| compound | symmetry | method | atomic volume [Å³/atom] | experiment |
|---|---|---|---|---|
| rhombohedral ScNa3O3 | R-3c | r²SCAN | 12.2 | - |
| rhombohedral SnZn2CdTe4 | R3m | r²SCAN+rVV10 | 30.8 | - |
| tetragonal NiTa2 | I4/mmm | PBE | 16.0 | NiTa2 (I4/mcm): volume = 15.69 Å³/atom (diffraction) |
| tetragonal rhenium pentafluoride | I4/m | r²SCAN+rVV10 | 12.9 | - |
| orthorhombic PdMgP | Pnma | r²SCAN | 15.7 | - |
| hexagonal Os3W2Hf3 | P6_3/mcm | PBE | 17.8 | - |
| LuOs3B2 | P6/mmm | PBE | 13.3 | volume = 13.16 Å³/atom (diffraction) |
| tetragonal NbLi3S4 | I-42m | r²SCAN | 21.8 | - |
| orthorhombic Co3FeP4 | Pmc2_1 | r²SCAN | 11.2 | - |
| trigonal rubidium hexafluorohafnate | P-3m1 | PBE0 | 18.1 | volume = 17.43 Å³/atom (diffraction) |
| Na2ZnS2 | Ibam | r²SCAN+rVV10 | 20.5 | - |
| triclinic Cr2B2O5 | P-1 | r²SCAN+U | 10.4 | - |
| monoclinic MnMg2LiO4 | C2/c | r²SCAN+U | 9.1 | - |
| rhombohedral calcium nitride chloride | R-3m | r²SCAN | 18.9 | - |
| rhombohedral Al5C3N | R-3m | r²SCAN | 11.3 | Al5C3N (P63mc): volume = 11.22 Å³/atom (diffraction) |
| SmThAs2S2 | Pmma | PBE | 22.2 | - |
| BaCaCuMnO5 | P4/nmm | r²SCAN | 12.3 | - |
| orthorhombic RuMnAs | Ima2 | r²SCAN | 14.7 | RuMnAs (P-62m): volume = 14.76 Å³/atom (diffraction) |
| orthorhombic TcOCl2·2H2O | I222 | r²SCAN+rVV10 | 12.4 | - |
| NaNi2FeO6 | P-1 | r²SCAN | 11.4 | - |
| Pt2ZrAl | P63/mmc | r²SCAN | 17.2 | - |
| hexagonal In3AgPt2Y3 | P-62m | r²SCAN | 22.0 | - |
| Cs2CrI6 | Fm-3m | PBE | 44.3 | - |
| tetragonal SnCdCs2Te4 | I-42m | r²SCAN+rVV10 | 38.8 | - |